| formula | symmetry | case | functional | remark | result | measured |
|---|---|---|---|---|---|---|
| InAlP2 | P-4m2 | +3% biaxial strain in the (100) plane | DFT-PBEsol | doubtful | mean electronic relative permittivity 9.916; long-wavelength refractive index (mean over directions) 3.149 | InAlP2 (alloy, F-43m): refractive index 2.9251 (film, at 1735.21 nm, spectroscopic ellipsometry at 1.735 µm) |
| indium vanadium oxide InVO$_{4}$ | I4$_{1}$/a, No. 88 | - | CAM-B3LYP | - | lowest optical phonon at the zone centre (negative if imaginary) 98.20 cm⁻¹ | - |
| NiRbAsF$_{6}$ | P3, No. 143 | - | DFT-r2SCAN | - | volume 17.0 Å³ per atom | - |
| Pt$_{2}$SiGe$_{3}$ | Pm, No. 6 | - | DFT (LDA) | - | density of states within about 0.4 eV of the Fermi level 0.366 states/eV per atom | - |
| MgSnCu$_{3}$Ag intermetallic | R3m, No. 160 | - | DFT-r2SCAN | - | lowest optical phonon at the zone centre (negative if imaginary) 30.04 cm⁻¹ | - |
| YNi$_{2}$Ga intermetallic | R$\bar{3}$m, No. 166 | - | DFT-PBEsol | - | lowest optical phonon at the zone centre (negative if imaginary) 113.9 cm⁻¹; resistivity from phonons at 300 K (in the basal plane) 9.933 μΩ cm; resistivity from phonons at 300 K (along c) 29.20 μΩ cm; electron-phonon coupling constant λ 0.355; electrons' mean free path at 300 K 7.499 nm | - |
| BaCaSnF8 | Cm | - | PBEsol+D3(BJ) | doubtful: it includes the strain energy of another functional's geometry | energy of mixing from Ca2SnF8 and Ba2SnF8 in the C2/m structure 15.24 meV/atom | - |
| rubidium yttrium sulfide RbYS$_{2}$ | R$\bar{3}$m, No. 166 | at 1 gigapascals | DFT-PBEsol | - | volume 25.9 Å³ per atom | RbYS2 (R-3m) at ambient pressure: volume 26.95 Å³/atom (302 K, diffraction) |